We ran r2SCAN meta-GGA on a 2D sheet of tin disulfide and found that its valence band maximum below the vacuum level is 6.69 eV.

When AlAsGa3P3 (P3m1, trigonal) is calculated with PET-MAD-S 1.6 (machine-learned potential), the heat of formation is -0.54 eV per atom.

We ran PET-OMat-S (machine-learned potential) on Ge2Ni3PdSi2 (Pm, monoclinic) and found that its lowest ω_opt(Γ) (< 0 if imaginary) is 112.4 cm^-1.

We ran GGA-PBEsol on GeSi3Ti2 (P2/c, monoclinic) ((001) biaxial strain, ε = +2%) and found that its volume is 14.7 Å³ per atom.

We ran GGA-PBEsol on HfO6Sr2Ti (Fm-3m, cubic) ((001) plane strained biaxially by +2%, remaining dimensions unchanged) and found that its avg. NN distance rNN is 2.155 angstrom, its d_min(Sr–first shell) is 2.855 angstrom and its maximum distance from Sr to its first-shell neighbors is 2.883 angstrom.

In the lab, unstrained SiC (4H, P63mc) shows a hole mass of 1 m_e (300 K). When 4H-SiC (P63mc) (-1% biaxial strain in the (0001) plane) is calculated with WC, the orientationally averaged effective hole mass (harmonic average) is 0.715 m_0.

When AsNi6P3Sc (P-6, hexagonal) (lattice parameters set to ScRh6AsP3 values) is calculated with SCAN, the N(E) within ~0.4 eV of EF is 0.649 states/eV per atom.

In the lab, unstrained BaNi2P2 (I4/mmm) shows a = 3.947, c = 11.82 Å. When BaNi2P2 (I4/mmm, tetragonal) ((001) biaxial strain, ε = -2%) is calculated with GGA-PBE, the unit-cell parameter a is 3.875 angstrom, the c-axis lattice parameter is 12.26 angstrom, the D_calc is 5.715 g/cm3, the avg. NN distance rNN is 2.466 angstrom, the d_min(Ba–first shell) is 3.351 angstrom and the maximum distance from Ba to its first-shell neighbors is 4.199 angstrom.

We ran GGA-PBEsol on NaLiS2 (P63/mmc) (+3% biaxial strain in the (0001) plane) and found that its orientationally averaged effective hole mass (harmonic average) is 0.761 m_0, its strain-induced change in total energy is 7.360 meV per atom and its mean in-plane stress σ∥ (positive = tensile) is 2.052 GPa.

When Hf2O8SiSn (I-4m2, tetragonal) ((001) biaxial strain, ε = +3%) is calculated with GGA-PBEsol, the orientationally averaged effective hole mass (harmonic average) is 3.070 m_0.

When K6NbSe8V (R3, rhombohedral) is calculated with GGA-PBE, the heat of formation is -1.09 eV per atom.

When HfLi2O6W (R3, rhombohedral) ([0001], [1-100] shear strain component = +4.5%) is calculated with SevenNet-0 (machine-learned potential), the strain-induced change in total energy is 5.819 meV per atom and the shear stress component is 3.659 GPa.

When Ag3Fe3Ga2 (Pmmm, orthorhombic) is calculated with MACE-MPA-0 (machine-learned potential), the volume is 15.0 Å³ per atom.

When MgSSeZn (P3m1, trigonal) is calculated with r2SCAN meta-GGA (remark: without LO-TO splitting), the maximum zone-center phonon frequency (no LO-TO splitting) is 350 cm^-1.

We ran PET-OMat-S (machine-learned potential) on CuGaNi2 (Fm-3m, cubic) and found that its heat of formation is -0.25 eV per atom.

We ran PET-MAD-S 1.6 (machine-learned potential) on In3GaP3Sb (Pmm2) and found that its bulk modulus B0 is 60 GPa.

Experiment gives Mo2Se3Te (alloy, P63/mmc) an optical gap of 1.42 eV (1 layer, photoluminescence peak). When Mo2Se3Te (P3m1) is calculated with GGA-PBEsol, the calculated band gap is 0.66 eV.

When BaMn2O6Sr (P-6m2, hexagonal) (uniaxially strained by +2.4% along [1-100]) is calculated with r2SCAN meta-GGA (remark: not the ground state), the largest atomic spin magnetic moment is 2.808 μB, the strain-induced change in total energy is 2.933 meV per atom and the σ (uniaxial, tension positive) is 3.142 GPa.

We ran GGA-PBE on a 2D sheet of GeHfSiSnTe8 (remark: doubtful) and found that its work function φ is 4.65 eV.

We ran GGA-PBE on cubic Laves phase Co2Ta (uniaxially strained by +3.6% along [001], zero transverse strain) and found that its avg. NN distance rNN is 2.520 angstrom, its d_min(Co–first shell) is 2.380 angstrom and its maximum distance from Co to its first-shell neighbors is 2.424 angstrom.

We ran r2SCAN meta-GGA on InN6Sc4Y (Cm, monoclinic) ([010], [001] shear strain component = +2.4%) and found that its strain-induced change in total energy is 3.049 meV per atom and its shear stress component is 3.348 GPa.

When CrNiP8 (P-31c, trigonal) is calculated with GGA-PBE, the largest atomic spin magnetic moment is 0.000 μB.

We ran SCAN on Fe7Ru (P-6m2, hexagonal) (remark: doubtful: a missing or small moment may come from starting with too little spin, or none) and found that its heat of formation is 0.46 eV per atom.

When RuNiAl3 (I4mm) (+1% biaxial strain in the (110) plane) is calculated with GGA-PBE, the unit-cell parameter a is 3.092 angstrom, the c-axis lattice parameter is 14.19 angstrom, the D_calc is 5.895 g/cm3, the avg. NN distance rNN is 2.525 angstrom, the d_min(Ru–first shell) is 2.520 angstrom and the maximum distance from Ru to its first-shell neighbors is 3.092 angstrom.

When BaHf2O6Sr (Pmm2, orthorhombic) (under 3 GPa pressure) is calculated with HSE06@PBE, the calculated minimum direct band gap is 5.727 eV.

We ran GGA-PBEsol on MnPdTe2 (P-3m1) (-1.5% uniaxial strain along [0001]) and found that its unit-cell parameter a is 4.153 angstrom, its c-axis lattice parameter is 5.607 angstrom, its D_calc is 8.260 g/cm3, its avg. NN distance rNN is 2.770 angstrom, its d_min(Mn–first shell) is 2.763 angstrom and its maximum distance from Mn to its first-shell neighbors is 2.803 angstrom.

We ran optB88-vdW on N3V2Zr (P-3m1, trigonal) and found that its N(E) within ~0.2 eV of EF is 0.753 states/eV per atom.

Measurements on LiAlO2 (P41212) find a volume of 10.43 Å³/atom (345 K, diffraction). When lithium aluminate (P6_3/mmc, hexagonal) is calculated with r2SCAN meta-GGA, the volume is 9.7 Å³ per atom.

As measured, LaTiO3 (phase not stated) has a saturation moment per atom of 0.0014 μB (4.2 K, weak ferromagnet). We ran HSE06 hybrid DFT on LaTiO3 (P-3m1) and found that its net magnetization is 0.20 Bohr magnetons per atom.

When Li2MgSb (P6_3/mmc, hexagonal) is calculated with GGA-PBEsol, the calculated band gap is 0.00 eV.

We ran MACE-MPA-0 (machine-learned potential) on PtSb3Sc5 (P6_3/mcm, hexagonal) and found that its volume is 21.7 Å³ per atom.

We ran GW (G0W0@PBE) on Al3AsP2 (P3m1, trigonal) ((0001) biaxial strain, ε = +0.8%) and found that its calculated band gap is 2.04 eV.